In [R-3m] was studied in r2SCAN, where its average volume per atom equals 27 Å³/atom. As measured, In (I4/mmm) has a volume of 25.49 Å³/atom (diffraction).
Within r2SCAN, SrOs₂As₂ [No. 139] is found to have an average volume per atom of 20 Å³/atom.
LiBiS₂ [No. 62] was studied in r2SCAN+rVV10, where its average volume per atom equals 23 Å³/atom.
Within r2SCAN, Cd₃InCr₈AsS₁₅ [No. 6] is found to have an average volume per atom of 20 Å³/atom.
CuZrNbO₅ [No. 14] (spin-restricted) was studied in r2SCAN+rVV10, where its average volume per atom equals 12 Å³/atom.
Within r2SCAN+U, CuMgGeVO₆ [No. 2] is found to have an average volume per atom of 11 Å³/atom.
Cu₂FeAlO₅ [No. 2] was studied in r2SCAN+U, where its average volume per atom equals 10 Å³/atom.
Within r2SCAN, Ta₄MoC₄ [No. 129] is found to have an average volume per atom of 12 Å³/atom.
Te₂S₅ [No. 152] was studied in r2SCAN+rVV10, where its average volume per atom equals 27 Å³/atom.
Within r2SCAN, Mn2CuGa [Fm-3m] is found to have an average volume per atom of 14 Å³/atom.
GaSbSe [No. 156] was studied in r2SCAN+D4, where its average volume per atom equals 27 Å³/atom.
Ru2P2S [Pnnm] was studied in r2SCAN+rVV10, where its average volume per atom equals 16 Å³/atom.
BeV3N4 [P63mc] was studied in r2SCAN, where its average volume per atom equals 8 Å³/atom.
Within r2SCAN, Cu₃NbO₆ [No. 206] is found to have an average volume per atom of 11 Å³/atom.
Within r2SCAN, Li₂ZnGe [No. 216] is found to have an average volume per atom of 14 Å³/atom. In experiments on it, the volume is 14.28 Å³/atom (diffraction).
Gd₂MoO₅ [No. 12] was studied in r2SCAN, where its average volume per atom equals 14 Å³/atom.
Within r2SCAN, NiZrWN₄ [No. 91] is found to have an average volume per atom of 12 Å³/atom.
VCr₃Ni₃ [No. 6] was studied in r2SCAN, where its average volume per atom equals 12 Å³/atom.
Within r2SCAN+rVV10, Al₂Se₃ [No. 10] is found to have an average volume per atom of 29 Å³/atom. In the lab, Al2Se3 (Cc) shows a volume of 24.63 Å³/atom (diffraction).
FeNi4Sn4 [P63/mmc] was studied in r2SCAN, where its average volume per atom equals 16 Å³/atom.
Within r2SCAN, ScCr2Zn [C2] is found to have an average volume per atom of 17 Å³/atom.
Ge₂SeS [No. 14] was studied in rev-vdW-DF2, where its average volume per atom equals 22 Å³/atom.
Within HSE06, LaPtNbO6 [P21/c] is found to have an average volume per atom of 13 Å³/atom.
CrTiF₈ [No. 140] was studied in r2SCAN+U+rVV10, where its average volume per atom equals 15 Å³/atom.
Cs2SiAs2 [Ibam] was studied in r2SCAN, where its average volume per atom equals 36 Å³/atom. In experiments on it, the volume is 35.06 Å³/atom (diffraction).
Within r2SCAN, Zr2SiN4 [Fd-3m] is found to have an average volume per atom of 12 Å³/atom.
Within r2SCAN, Ba₂CaMnSe₄ [No. 62] is found to have an average volume per atom of 31 Å³/atom.
Co₄Sn₅ [No. 12] was studied in r2SCAN, where its average volume per atom equals 25 Å³/atom.
Ni₃Mn₂GeO₈ [No. 160] was studied in r2SCAN+U, where its average volume per atom equals 10 Å³/atom.
AcCoNi₄ [No. 65] was studied in PBEsol, where its average volume per atom equals 14 Å³/atom.
Sc₂FeRh₅B₂ [No. 127] was studied in r2SCAN, where its average volume per atom equals 13 Å³/atom. Experiment gives Sc2FeRh5B2 (P4/mbm) a volume of 13.13 Å³/atom (diffraction).
YMnGa [No. 129] was studied in r2SCAN, where its average volume per atom equals 21 Å³/atom.